BiInAu2 in #123 by HSE06 → elastic constant C11 81.15 GPa, elastic constant C12 89.72 GPa, elastic constant C13 33.43 GPa, elastic constant C33 135.9 GPa, elastic constant C44 -1.71 GPa
Ti4WCo in Cmmm by r2SCAN → density of states within about 0.2 eV of the Fermi level 1.430 states/eV per atom, shear modulus (Hill average) 48.29 GPa, Young's modulus (Hill average) 130.8 GPa, Poisson's ratio (Hill average) 0.354, longitudinal speed of sound in a polycrystal 5.223 km/s, transverse speed of sound in a polycrystal 2.480 km/s
Ga5Al3Se7S in P3m1, at 1.5 GPa by r2SCAN+D3(BJ) → theoretical band gap 1.12 eV
RuW2 in #164 by MACE-MPA-0 (machine-learned potential) → shear modulus (Hill average) 67.68 GPa, Young's modulus (Hill average) 188.6 GPa, elastic constant C11 442.2 GPa, elastic constant C12 239.7 GPa, elastic constant C13 207.0 GPa, elastic constant C33 454.2 GPa
HgSe in I4/mmm by RPA@r2SCAN (remark: doubtful: it includes the strain energy of another functional's geometry) → formation energy 0.02 eV/atom; vs expt.: HgSe (α, F-43m): formation enthalpy = -58 kJ/mol (298 K, average of high-temperature measurements, third law vapour pressure)
S in #58 by r2SCAN+D4 → theoretical smallest direct gap 2.552 eV
ordered Zr0.5Ti0.5Pd in #123 by MS-PBEl → formation energy -0.65 eV/atom
ordered AlP0.4As0.2Sb0.4 in #160, R3m ordering, 43% unlike pairs by PET-MAD-S 1.6 (machine-learned potential) → energy relative to the R3m order with 29% unlike pairs 5.487 meV/atom
WS2 in #187, under biaxial strain of +1.5% in the (0001) plane, other dimensions fixed by LC-ωPBE → theoretical band gap 5.40 eV; vs expt.: WS2 (P-6m2): optical gap = 2.02 eV (film, 1 layer, photoluminescence band centre)
Ga4GeSb2Se in I-42m by r2SCAN → bulk modulus 55 GPa
CoNb15 in #65, uniaxial [010] strain of -1.6% by r2SCAN → longest distance from Nb to its first shell of neighbours 3.333 Å, mean transverse strain 0.743 %
VTiSe3Te in Pm by r2SCAN+D3(BJ) → volume 22.5 Å³/atom